Calculated properties

LaRh6Sb4 in P-6m2, hexagonal by r²SCAN+rVV10 → V/N 18.2 Å³/atom
Cd4SeS3 in Pmn21, orthorhombic by DFT (r2SCAN) → V/N 26.2 Å³/atom
SrTa2Sb2O9 in Fmm2, orthorhombic by DFT (PBEsol) → V/N 13.8 Å³/atom
V3Sn in Cmcm, orthorhombic, no spin by DFT (r2SCAN) → V/N 15.3 Å³/atom; vs expt.: V3Sn (Pm-3n): volume 15.44 Å³/atom (diffraction)
LaNi2Al5 in Immm, orthorhombic by DFT (r2SCAN) → V/N 17.0 Å³/atom
Ti2NbB4 in Immm by DFT (r2SCAN) → V/N 9.9 Å³/atom
β-NaFeO2-type zinc germanium dinitride by r²SCAN+rVV10 → V/N 11.3 Å³/atom; vs expt.: volume 11.40 Å³/atom (diffraction)
TcSi in P213, cubic by DFT (r2SCAN) → V/N 13.3 Å³/atom
Lu3Rh2In3 in P-62m, hexagonal by DFT (r2SCAN) → V/N 21.5 Å³/atom
Ag2GeTe3 in Imm2 by r²SCAN+rVV10 → V/N 30.8 Å³/atom
HgCd2 in I4/mmm, tetragonal by DFT (r2SCAN) → V/N 22.8 Å³/atom
Ca4N2S in Cmcm, orthorhombic by r²SCAN+rVV10 → V/N 18.7 Å³/atom
Zn5Se4S in R3m, rhombohedral by DFT (r2SCAN) → V/N 22.1 Å³/atom
Ti2SbP in P63/mmc, hexagonal by DFT (r2SCAN) → V/N 18.0 Å³/atom
gamma-titanium monoaluminide by DFT (r2SCAN) → V/N 16.1 Å³/atom
gadolinium molybdate (Gd2Mo3O12) in P-421m, tetragonal by DFT (r2SCAN) → V/N 17.4 Å³/atom; vs expt.: Gd2Mo3O12 (C2/c): volume 13.74 Å³/atom (300 K, diffraction)